Calculated properties

According to HSE06 hybrid DFT, an atomically thin sheet of platinum disulphide in P-3m1, trigonal (2 ML) has an ionization potential of 5.97 eV. At the DFT (PBE) level, the h-magnesium monoxide (11-20) surface in P6₃/mmc, hexagonal (10.5-Å-thick slab) shows a conduction band minimum below the vacuum level of 2.16 eV. When MgO (Fm-3m) is measured, the electron affinity is 0.85 eV. According to PBE+D3(BJ), an atomically thin sheet of 3R-MoSSe (4 ML) has an energy of cleavage of 0.65 J/m^2. At the SevenNet-l3i5 (machine-learned potential) level, a sheet of Mg4IBr7 (remark: doubtful: the cell and its end members may not have kept one structure) shows an alloy formation energy referenced to the corresponding MgI₂ and MgBr₂ sheets of 6.274 meV/atom. According to r2SCAN meta-GGA, the InGaAs₂ (11-20) surface in P3m1, trigonal (6.2-Å-thick slab) has an ionization potential of 5.48 eV. At the PET-OMAD-S (machine-learned potential) level, In₃PAsSb in P3m1, trigonal shows a lowest q = 0 optical phonon frequency ν_opt (minus sign if imaginary) of 33.99 cm⁻¹. At the PBE+D3(BJ) level, the MgCdZn₂S₄ (11-20) surface in P3m1, trigonal (3.9-Å-thick slab) shows an ionization potential of 6.33 eV. According to optB88-vdW, a neutral Pd vacancy in Heusler LiPd2Ge in Fm-3m (32-atom cell, from the pure elements) (remark: doubtful: it includes the strain energy of another functional's geometry) has an E_form of 0.29 eV. At the PBE+D3(BJ) level, an atomically thin sheet of dibismuth tritelluride in R-3m, rhombohedral (2 ML) shows an average nearest-neighbor distance ⟨dNN⟩ of 3.097 Å, a vertical distance between the top and bottom atoms of 17.71 Å and a mean interlayer d-spacing of 10.16 Å. According to PET-MAD-S 1.6 (machine-learned potential), the AgIn (11-20) surface in P-6m2, hexagonal (6.4-Å-thick slab) has a surface energy σ of 0.56 J/m^2. According to DFT (PBEsol), the monoclinic caustic soda (110) surface in P2₁/m, monoclinic (9.4-Å-thick slab) has an ionization potential of 4.30 eV. At the PET-OMat-S (machine-learned potential) level, a neutral vacancy on the Si sublattice (site 3 of 3) in Ge₃Si₅ in Cmm2, orthorhombic (supercell of 32 atoms, under germanium-rich conditions) shows an E_form of 3.03 eV. According to HSE06 hybrid DFT, Cd5STe4 in Cm has a theoretical largest spacing between adjacent energy levels near the Fermi level of 1.160 eV and a theoretical gap between the highest occupied and lowest unoccupied levels of 1.160 eV. At the HSE06@PBE level, the tellurium(VI) oxide (100) surface in Pnma, orthorhombic (13.2-Å-thick slab) shows an ionization potential of 10.34 eV. At the Stillinger-Weber (force field) level, Hg₄Te₃Se in P-43m, cubic shows a GH of 15.23 GPa, a Hill-averaged Young's modulus of 41.01 GPa, a max. Γ phonon freq. (computed cell) of 198.0 cm⁻¹, an enthalpy of mixing ΔH_mix from the F-43m end members HgSe and HgTe of 5.745 meV/atom, a Poisson's ratio from the Hill-averaged bulk and shear moduli of 0.346 and a longitudinal sound velocity vl (polycrystalline) of 2.820 km s⁻¹. According to optB86b-vdW, a neutral Zr interstitial in Hf₂ZrSe₆ in R-3, rhombohedral (36-atom supercell) has a theoretical gap between the highest occupied and lowest unoccupied levels of 0.000 eV. According to DFT (PBEsol), RuIr in P4/mmm, tetragonal has an average volume per atom of 13.7 Å3/atom. According to DFT (PBE), RuAg₂ in Fm-3m, cubic has a magnetic moment per atom of 0.63 μ_B/atom. At the r2SCAN meta-GGA level, the TiAu₂ (001) surface in I4/mmm, tetragonal (16.9-Å-thick slab) shows an electronic density of states near the Fermi level (within about 0.2 eV) of 0.676 states/eV per atom, a spin polarisation of the electronic states near the Fermi level of 28.33 % and a max. atomic spin moment ms of 0.635 μB. At the DFT-LDA level, Pt₅InSi in P4/mmm, tetragonal (remark: doubtful) shows an electronic density of states near the Fermi level (within about 0.4 eV) of 0.386 states/eV per atom. At the HSE06@PBE level, the wurtzite zinc monoselenide (11-20) surface (4.0-Å-thick slab) shows a conduction band minimum below the vacuum level of 2.96 eV. Measurements on ZnSe (cubic, F-43m) find an electron affinity of 4.09 eV. According to DFT (PBEsol), calcium dihydride in Fm-3m, cubic has a theoretical energy band gap of 0.00 eV. At the DFT-LDA level, the (110) surface of AlSb in F-43m (8.8 Å film) shows a conduction band minimum below the vacuum level of 4.25 eV. Experiment gives the (110) surface of AlSb (F-43m) an electron affinity of 3.6 eV (single crystal, (110) face, 300 K). According to PBE+U, a neutral Mn vacancy in HgMnO3 in Pm-3m (40-atom cell) has a net spin magnetization integrated over the cell of 16.98 μB and a max. atomic spin moment ms of 2.961 μB. At the DFT (PBEsol) level, an atomically thin sheet of Al₅In₃Ga₄Te₂Se₁₀ shows an alloy formation energy referenced to the corresponding In₄Ga₂TeSe₅ and Al₄Ga₂TeSe₅ sheets of -1.102 meV/atom. At the DFT (PBEsol) level, an Al substitutional on Ge (next to 1 Ge and 3 Si) in Ge₃Si in P6₃mc, hexagonal (-1.6% (0001) epitaxial strain, dopant fraction 1/24) shows a theoretical gap between the highest occupied and lowest unoccupied levels of 0.000 eV. According to PBE+D3, an atomically thin sheet of indium(II) selenide in R3m, rhombohedral (2 ML) has a conduction band minimum below the vacuum level of 4.55 eV. Measurements on InSe (layered, R3m) find an electron affinity of 4.45 eV (few layers). According to mBJ, a neutral O vacancy (next to 3 Al) in YAl3O6 in C2/m (30-atom cell) has a theoretical largest spacing between adjacent energy levels near the Fermi level of 3.672 eV and a theoretical gap between the highest occupied and lowest unoccupied levels of 3.672 eV. According to DFT (PBEsol), the Ge₂NPO (010) surface in Cc, monoclinic (9.3-Å-thick slab) has an average nearest-neighbor distance ⟨dNN⟩ of 1.896 Å, a slab thickness d between the centres of the outermost atoms of 8.287 Å and a min. internuclear distance of 1.756 Å. At the PET-MAD-S 1.6 (machine-learned potential) level, HfZrB₄ in Immm, orthorhombic shows a GH of 202.3 GPa, a Hill-averaged Young's modulus of 449.1 GPa, a max. Γ phonon freq. (computed cell) of 706.8 cm⁻¹, an enthalpy of mixing ΔH_mix from the P6/mmm end members HfB₂ and ZrB₂ of -1.502 meV/atom, a Poisson's ratio from the Hill-averaged bulk and shear moduli of 0.110 and a longitudinal sound velocity vl (polycrystalline) of 7.312 km s⁻¹. Experiment gives HfZrB4 (alloy, P6/mmm) a Young's modulus of 528.2 GPa (98% dense, micro-indentation). At the DFT-LDA level, the BeZnO₂ (110) surface in I-42d, tetragonal (7.6-Å-thick slab) shows an ionization potential of 6.68 eV. According to DFT-LDA, the Pb₂SnTiO₆ (100) surface in I4/m, tetragonal (11.4-Å-thick slab) has a conduction band minimum below the vacuum level of 4.33 eV.